DFT results

Q: What does BEEF-vdW give for substitutional W (site 2 of 3) in open-framework Si (Si24) in Cmcm (1 of 36 replaced)?
A: The net spin moment of the cell is 1.996 μB and the largest spin moment on one atom is 1.279 μB.

Q: What does PET-OMat-S (machine-learned potential) give for a neutral Ni-site vacancy (next to 6 Au and 6 Ni) in Ni7Au2 in P-31m (supercell size: 27 atoms, chemical potential limit: Au-rich)?
A: The defect formation energy is 0.79 eV.

Q: What does SevenNet-l3i5 (machine-learned potential) give for Sc at the Zr position in MgZr2As2 in P4/mbm (1 of 12 replaced)?
A: The substitution energy is -0.29 eV.

Q: What does HISS give for the (100) facet of GdCuOSe in P4/nmm (d_slab = 3.9 Å)?
A: The computed band gap is 2.16 eV.

Q: What does HSE give for S at the O position in BaCuO6I in P312 (with 4.17% sulfur) (remark: doubtful: the cell isn't fully relaxed)?
A: The computed widest gap near the Fermi level is 1.961 eV, the computed gap between filled and empty levels is 1.961 eV, the net spin moment of the cell is 8 μB and the largest spin moment on one atom is 1.088 μB.

Task: estimate the r²SCAN result for LaLu3Te2SeS in Pm.
Answer: transverse speed of sound in a polycrystal 2.059 km/s and elastic Debye temperature 232.2 K

Task: estimate the EAM (force field) result for the (100) facet of PtNi2Cu5 in I4/mmm (d_slab = 3.6 Å).
Answer: surface energy 1.94 J/m²

Task: estimate the rVV10 result for a neutral Br interstitial in FeOBr in P2/c (24-atom cell) (remark: doubtful: the cell, or its vacuum, may be too small for this result).
Answer: net spin moment of the cell 0.025 μB

Task: estimate the revTPSS result for Y2NbVSe8 in I-4.
Answer: volume 25.6 Å³ per atom

Task: estimate the MN12-SX result for In at the Ga position in CdGaNO in Pca21 (1 of 8 replaced).
Answer: computed widest gap near the Fermi level 1.414 eV and computed gap between filled and empty levels 1.414 eV

Task: estimate the HSE result for the (010) facet of Cu2SiS3 in Imm2 (d_slab = 10.8 Å).
Answer: computed smallest direct gap 1.380 eV
Experimentally, bulk Cu2SiS3 (Cc) has a band gap of 2.56 eV (powder).

Task: estimate the GGA-PBEsol result for Pd substituting for Cu (site 3 of 4) in MgY3Cu8 in Cm (1 in 24).
Answer: substitution energy -1.11 eV

Task: estimate the HSEsol result for N at the O position in Sr2TiCrO6 in Fm-3m (1 of 24 replaced).
Answer: net spin moment of the cell 7 μB and largest spin moment on one atom 1.762 μB

Q: What does EAM (force field) give for the (11-20) facet of Fe4PtNi3 in R3m (d_slab = 6.4 Å)?
A: The surface energy is 2.03 J/m².

Q: What does r²SCAN give for Fe at the Nb position in hexagonal NbB2 (1 of 8 replaced)?
A: The lattice constant a is 3.085 Å, the lattice constant c is 3.321 Å, the mean distance from the doped site to its 12 nearest neighbours is 2.416 Å and the change in volume per atom is -1.063 %.

Task: estimate the GGA-PBEsol result for the (11-20) facet of RbAlPH in P63mc (d_slab = 9.9 Å).
Answer: surface energy 0.53 J/m²

Task: estimate the r2SCAN+rVV10+SOC result for Co substituting for Se in beta-InSe in P63/mmc (25% Co) (remark: doubtful).
Answer: net spin moment of the cell 0.345 μB, largest spin moment on one atom 0.471 μB and largest orbital moment on one atom, in size 0.024 μB

Task: estimate the HSE result for Pt6Ge3Si in C2/m.
Answer: density of states within about 0.4 eV of the Fermi level 0.290 states/eV per atom

Task: estimate the GGA-PBEsol result for a neutral Au vacancy in SrAuBi in P63/mmc (24-atom cell, from the pure elements) (remark: doubtful).
Answer: defect formation energy 0.56 eV

Task: estimate the MS1 result for a nanosheet of PdSeO3.
Answer: ionization potential 4.89 eV

Task: estimate the GGA-PBEsol result for a neutral In-site vacancy in Hf5In in P4/mmm (supercell size: 24 atoms, chemical potential limit: In-rich).
Answer: defect formation energy 2.34 eV

Q: What does r2SCAN+rVV10 give for the (100) surface of K3NiO2 in P42/mnm (9.0 Å film)?
A: The largest spin moment on one atom is 0.855 μB.

Task: estimate the GGA-PBEsol result for Ti3Co4Ni2Al3 in P4mm (remark: doubtful).
Answer: largest spin moment on one atom 0.143 μB

Task: estimate the r²SCAN result for the (010) facet of Pb5SSe2Te2 in Imm2 (d_slab = 9.3 Å).
Answer: ionization potential 4.58 eV